Formula	Symmetry	Case	Functional	Calculated energy band gap [eV]	experiment
(110)-oriented rock-salt TlBr surface	No. 225	9.3 Å film	DFT-PBEsol	2.67	bulk TlBr (Pm-3m): band gap 2.68 eV
Heusler LiPd2Ga	Fm-3m	(110) surface, 10.5 Å film	DFT (LDA)	0.00	-